sodium antimony disulfide (space group C2/m, no. 12) / DFT-HSE06 / calculated energy gap 0.77 eV [expt.: NaSbS2 (monoclinic, C2/c): band gap 1.73 eV (powder, 300 K, UV-Vis diffuse reflectance)]
Ga2Ti6C (space group P4/mmm, no. 123) / DFT-r2SCAN / V/N 15.2 Å³/atom
Au7Ag2 (space group P-31m, no. 162) / Eliashberg theory (on r2SCAN's linear response, with PBEsol's spin-orbit correction) / linear specific heat coefficient γel (r2SCAN, incl. any SOC correction) 6.97 mJ/(mol K²) / anisotropic Eliashberg Tc (r2SCAN, with any spin-orbit correction) 0.0 K / electron-phonon coupling strength from r²SCAN with any correction for spin-orbit interaction 0.22 / r2SCAN-based isotropic Migdal–Eliashberg critical temperature corrected for spin-orbit interaction where applicable 0.0 K / λ × mean-squared phonon energy 22.7 meV² / logarithmic average phonon frequency ω_log in r2SCAN, including any spin-orbit correction 8.6 meV
ordered Mg0.5Cd0.5Se (space group I-42d, no. 122), temperature: 300 / r2SCAN+rVV10 / c-axis lattice thermal conductivity at 300 K from the Boltzmann transport equation with r2SCAN 5.17 W/m·K